Calculated properties

Within PBE+U, hexagonal AgMnGeO₄ (space group P6₂22) is found to have a magnetic moment of 0.19 Bohr magnetons per atom.
Within GGA-PBEsol, NbNiCu2 (space group F-43m) is found to have a V/N of 12.8 Å³ per atom.
Within r²SCAN, trigonal NbCrGe (space group P3m1) is found to have a V/N of 15.7 Å³ per atom.
Within GGA-PBE, bcc Fe (space group Im-3m) is found to have a magnetic moment of 2.17 Bohr magnetons per atom. In the lab, it shows a saturation moment per atom of 2.22 μB (bulk).
Within PBE0@PBE, a sheet of Mo2SSe3 (remark: doubtful) is found to have an electron affinity of 3.54 eV.
Within PBE+U, monoclinic Ti₄V₂Ag₃O₁₃ (space group C2/m) is found to have a magnetic moment of 0.14 Bohr magnetons per atom.
wurtzite SiC (wurtzite-type initial configuration) was studied in PBE+D3(BJ), where its ΔE relative to P63mc (form 1) equals 4.81 meV per atom.
Within PET-MAD-S 1.6 (machine-learned potential), monoclinic SnSiGe₈C₂ (space group Cm) ((010)-plane biaxial strain: -1.6%) is found to have a ΔE vs. the undeformed cell of 5.761 meV per atom and a direction-averaged in-plane stress σ_ip (positive for tension) of -3.049 GPa.
Within PBE+D3(BJ)+SOC, rhombohedral Al₂TeSe (space group R3m) is found to have a V/N of 27.4 Å³ per atom.
Within DFT-LDA, Mn2NiCd (space group P4/mmm) is found to have a computed E_gap of 0.00 eV.
hexagonal WPb₂ (space group P6₂22) (in the unit cell of WSn₂) was studied in HSE, where its computed E_gap equals 0.00 eV.
hexagonal Ba₅As₃H (space group P6₃/mcm) (in the unit cell of Sr₅As₃H) was studied in DFT-LDA, where its orientationally averaged effective hole mass (harmonic average) equals 0.164 m₀.
cubic LaAlO₃ (space group Pm-3m) was studied in PET-OMAD-S (machine-learned potential), where its V/N equals 10.9 Å³ per atom. Experimentally, it has a volume of 11.08 Å³/atom (diffraction).
tetragonal NaScZr₂O₆ (space group P4/mmm) was studied in GGA-PBEsol, where its V/N equals 13.2 Å³ per atom.
wurtzite GaAs (in the unit cell of AlAs) was studied in GFN1-xTB (tight binding), where its lowest optical phonon frequency at Γ (imaginary shown as negative) equals 31.64 cm-1.
Within GGA-PBEsol, monoclinic Ge₆SeTe₅ (space group Cm) ((001)-plane biaxial strain: -2%) is found to have a computed smallest direct gap of 0.473 eV.
Within GGA-PBE, orthorhombic Hf₄ZrC₂N₃ (space group Imm2) ((001)-plane biaxial strain: -0.5%) is found to have a V/N of 12.1 Å³ per atom.
anti-Th3P4-type La₄Sb₃ was studied in PW91 (remark: doubtful), where its density of states within about 0.4 eV of the Fermi energy equals 0.892 states/eV per atom.
Within DFT-LDA, Cd3S2Se (space group Cm) (-0.75% biaxial strain in the (100) plane) is found to have a V/N of 25.3 Å³ per atom.
Within GW (G0W0 from PBE), 2H-CuInO₂ ((0001)-plane biaxial strain: -3.6%) is found to have a computed smallest direct gap of 1.973 eV.
Within DFT-LDA, Mo4SSe7 (space group P3m1) (-1.5% biaxial strain in the (0001) plane) is found to have a m_e* of 0.52 m₀.
Within GGA-PBEsol, cubic CoNi₃Al₄ (space group Im-3m) ((001)-plane biaxial strain: -0.5%) is found to have a V/N of 11.6 Å³ per atom.
rhombohedral CaZrPd₄Bi₂ (space group R-3m) (8 GPa) was studied in PET-OMat-S (machine-learned potential), where its V/N equals 19.1 Å³ per atom.
Within PBE+D3(BJ), monoclinic TiSnNbS₆ (space group Cm) is found to have a heat of formation of -0.98 eV atom⁻¹.
Within r²SCAN, rutile TiO2 (space group P42/mnm) (+0.75% biaxial strain in the (001) plane) (remark: without LO-TO splitting) is found to have a top zone-centre optical mode of 798 cm-1. As measured, unstrained TiO2 (rutile, P42/mnm) has a highest zone-centre phonon of 826 cm⁻¹ (Raman).
Co3Ag3Sn2 (space group R3m) was studied in DFT-LDA, where its V/N equals 16.0 Å³ per atom.
trigonal CdZnSeTe (space group P3m1) was studied in GGA-PBEsol, where its heat of formation equals -0.42 eV atom⁻¹.
Within GGA-PBE, Nb2CN (space group P-3m1) (+1% biaxial strain in the (0001) plane) is found to have a density of states within about 0.2 eV of the Fermi energy of 0.444 states/eV per atom.
Within GGA-PBEsol, hexagonal BaS (space group P6₃/mmc) (+1.6% axial strain in the [1-100] direction) is found to have a lowest optical phonon frequency at Γ (imaginary shown as negative) of 47.57 cm-1.
cubic DyNiSb (space group F-43m) was studied in GGA-PBEsol, where its lowest optical phonon frequency at Γ (imaginary shown as negative) equals 156.7 cm-1.
monoclinic PdCu₅Sn₂ (space group Pm) was studied in SevenNet-0 (machine-learned potential), where its G_VRH equals 19.86 GPa, its Young's modulus (Voigt–Reuss–Hill average) equals 56.43 GPa, its Voigt-Reuss-Hill Poisson ratio ν_VRH equals 0.421, its longitudinal sound speed in the polycrystalline material equals 3.956 km/s, its polycrystalline transverse sound velocity equals 1.464 km/s and its Debye temperature from elastic constants equals 201.4 K.
Within PET-OMat-S (machine-learned potential), rhombohedral InBGaAl₂As₅ (space group R3m) is found to have a V/N of 22.8 Å³ per atom.